DFT results

DFT (PBEsol) predicts that As$_{2}$BaMg$_{2}$O$_{8}$ [R-3, no. 148] has a hole conductivity effective mass (directional harmonic mean) of 1.832 m0, a Voigt–Reuss–Hill shear modulus of 43.76 GPa, a Young's modulus E in the Hill approximation of 106.1 GPa, an elastic stiffness constant C$_{11}$ of 179.6 GPa and an elastic stiffness constant C$_{12}$ of 60.47 GPa.
OFR2 predicts that AlHfNb [Imma, no. 74] has a near-Fermi-level density of states (DOS, window half-width ≈ 0.2 eV) of 0.914 states/eV per atom.
PET-OMat-S (machine-learned potential) gives Nb$_{5}$W [Cmmm, no. 65] a lowest q = 0 optical phonon frequency ν$_{opt}$ (minus sign if imaginary) of 105.5 cm-1.
HISS+SOC predicts that AsAuCs$_{2}$ [Cmcm, no. 63] (at a pressure of 8 GPa) has a theoretical energy gap of 1.07 eV.
r2SCAN meta-GGA predicts that Cs$_{2}$Na$_{2}$Te$_{4}$Ti [C222, no. 21] has an E$_{f}$ of -1.15 eV/atom.
HISS gives AlCoNiRh [Pmmm, no. 47] (remark: doubtful: the cell and its end members may not have kept one structure) an AlCo$_{2}$Ni–AlRh$_{2}$Ni mixing energy (P4/mmm endmembers as reference) of -202.9 meV/atom.
DFT-LDA gives RbNaTeBr4Cl2 [C2] a theoretical energy gap of 2.45 eV.
MS-B86bl predicts that AuIrS$_{2}$ [R-3m, no. 166] has a mean atomic volume of 19.2 A^3/atom.
MS-B86bl gives CdHg$_{2}$MgSe$_{4}$ [I-42m, no. 121] (remark: doubtful: it includes the strain energy of another functional's geometry) an E$_{f}$ of -0.54 eV/atom.
r²SCANh predicts that Sc$_{2}$Se$_{3}$ [P-3m1, no. 164] has a theoretical lowest direct bandgap of 2.783 eV. As measured, Sc2Se3 (Fddd) has a band gap of 2.13 eV.
DFT (PBEsol) predicts that Al$_{3}$NiPd$_{2}$ [P4/mmm, no. 123] has a mean atomic volume of 13.3 A^3/atom.
r2SCAN meta-GGA predicts that Al$_{3}$TaTi$_{2}$ [P-3m1, no. 164] has a room-temperature resistivity of 37.8 micro-ohm cm.
vdW-DF-cx gives Mo2Ag2Cu [I4mm] (+1.6% uniaxial strain along [001]) a mean atomic volume of 15.2 A^3/atom.
HSE06 hybrid DFT predicts that AsIn$_{3}$P$_{2}$ [P-3m1, no. 164] (under uniaxial strain of +1% in the [0001] direction) has a near-Fermi-level density of states (DOS, window half-width ≈ 0.2 eV) of 0.356 states/eV per atom.
r²SCAN+D3(BJ) predicts that Al$_{4}$CdO$_{8}$Zn [C2/m, no. 12] has a mean atomic volume of 9.9 A^3/atom.
r2SCAN meta-GGA gives CsCl-type AgSc a near-Fermi-level density of states (DOS, window half-width ≈ 0.4 eV) of 0.830 states/eV per atom.
SevenNet-0 (machine-learned potential) predicts that Cl$_{6}$CuLiSr [P312, no. 149] has a B$_{0}$ of 30 GPa.
rVV10 gives S$_{7}$Se$_{3}$Sn$_{3}$Ti$_{2}$ [P3m1, no. 156] (under uniaxial strain of +1.5% in the [11-20] direction) (remark: doubtful: the cells may differ in a second way, such as a distortion that only some of them made, so their differences needn't come from the stated change) a nearest-neighbor distance averaged over all atoms of 2.566 angstrom and a shortest S nearest-neighbour distance of 2.454 angstrom.
DFT (PBEsol) gives Zr4PtCu [P4/mmm] a mean atomic volume of 19.1 A^3/atom.
HSE06 hybrid DFT gives Li$_{5}$Mg [P-62m, no. 189] (same cell size and shape as MgSn$_{5}$) a theoretical energy gap of 0.00 eV.
HSE06 hybrid DFT predicts that LaLuO$_{8}$V$_{2}$ [I-4m2, no. 119] (same cell size and shape as LuInV$_{2}$O$_{8}$) has a lowest q = 0 optical phonon frequency ν$_{opt}$ (minus sign if imaginary) of -119.0 cm-1.
DFT (PBEsol) gives BaCl$_{2}$HgO$_{2}$Sn [Cm, no. 8] an E$_{f}$ of -1.60 eV/atom.
PBE0 predicts that SnTeS4 [P2/m] has a theoretical lowest direct bandgap of 2.352 eV.
DFT-LDA predicts that Na$_{2}$O [Fm-3m, no. 225] has a mean atomic volume of 13.3 A^3/atom. In the lab, it shows a volume of 14.25 Å³/atom (diffraction).
BEEF-vdW predicts that CN$_{2}$TiW$_{2}$ [Cm, no. 8] has a theoretical energy gap of 0.00 eV.
DFT (PBEsol) predicts that LiNa$_{2}$SbSe$_{4}$ [I-4, no. 82] (same cell size and shape as Na$_{2}$LiPSe$_{4}$) (remark: without LO-TO splitting) has a maximum zone-center phonon frequency (no LO-TO splitting) of 436 cm-1.
HSE06 hybrid DFT predicts that Ag$_{2}$GaGeSr [Imm2, no. 44] has a mean atomic volume of 22.2 A^3/atom.
DFT-LDA predicts that Au$_{2}$NiZn [P4mm, no. 99] has a near-Fermi-level density of states (DOS, window half-width ≈ 0.2 eV) of 0.435 states/eV per atom and a mean carrier speed at the Fermi energy of 6.834 10⁵ m/s.
PET-OMat-S (machine-learned potential) gives B7N6Sb [R3m] (remark: without LO-TO splitting) a maximum zone-center phonon frequency (no LO-TO splitting) of 1198 cm-1.
DFT (PBEsol) gives FePdNi [I4mm] a net magnetic moment μ of 1.26 μB/atom.
TASK gives SSe$_{2}$Sr$_{3}$ [P-3m1, no. 164] a hole conductivity effective mass (directional harmonic mean) of 0.624 m0.
r2SCAN meta-GGA gives Nb$_{10}$PbSn [C2/m, no. 12] a mean atomic volume of 18.7 A^3/atom.